Calculated properties

LAK predicts that GaV4S8 (F-43m) has an atomic volume of 18.3 Å3/atom. In experiments on GaV4S8 (F-43m), the volume is 17.34 Å³/atom (diffraction).
r2SCAN+rVV10 predicts that bismuth copper oxyselenide (BiCuOSe) (P4/nmm, no. 129) has an atomic volume of 17.1 Å3/atom.
rVV10 predicts that L21 Pd₂ZrSn has an atomic volume of 18.7 Å3/atom.
AM05 predicts that wurtzite-stannite Cu2CdGeS4 (Pmn21) has an atomic volume of 19.5 Å3/atom. Measurements on Cu2CdGeS4 (Pmn21) find a volume of 19.85 Å³/atom (diffraction).
PBEsol, at 300 K with vibrations, on the crystal relaxed again in that gives cubic yttrium oxide (Ia3̄, no. 206) an atomic volume of 14.8 Å3/atom. When Y2O3 (Ia-3) is measured, the volume is 14.90 Å³/atom (295 K, diffraction).
r2SCAN predicts that empressite (AgTe) has an atomic volume of 26.8 Å3/atom. In experiments on it, the volume is 25.74 Å³/atom (diffraction).
vdW-DF3-opt2 gives lithium oxide (Li₂O) (Fm3̄m, no. 225) an atomic volume of 8.1 Å3/atom. Experimentally, it has a volume of 8.18 Å³/atom (diffraction).
PBE predicts that HfAu₃ (Pmmn, no. 59) has an atomic volume of 18.4 Å3/atom.
r2SCAN predicts that Ti2GeC MAX phase (P63/mmc) has an atomic volume of 13.3 Å3/atom.
RPBE gives orthorhombic strontium hafnate (Pnma, no. 62) an atomic volume of 14.3 Å3/atom.
revTPSS predicts that ZrAu₂ (I4/mmm, no. 139) has an atomic volume of 18.3 Å3/atom.
PBE0 predicts that orthorhombic barium bromide (Pnma, no. 62) has an atomic volume of 34.9 Å3/atom. Experimentally, it has a volume of 33.90 Å³/atom (diffraction).
AM05 gives cubic perovskite CsCaCl3 (Pm-3m) an atomic volume of 31.8 Å3/atom.
PBE+D3 gives pyrite-type ruthenium dioxide an atomic volume of 9.5 Å3/atom. Measurements on RuO2 (P42/mnm) find a volume of 10.46 Å³/atom (diffraction).
vdW-DF2 predicts that rhenium(VII) oxide (Re₂O₇) (P2₁2₁2₁, no. 19) has an atomic volume of 15.6 Å3/atom. As measured, it has a volume of 14.38 Å³/atom (diffraction).
r2SCANh predicts that neodymium orthoferrite (NdFeO₃) (Pnma, no. 62) has an atomic volume of 11.8 Å3/atom. Experimentally, it has a volume of 11.82 Å³/atom (293 K, diffraction).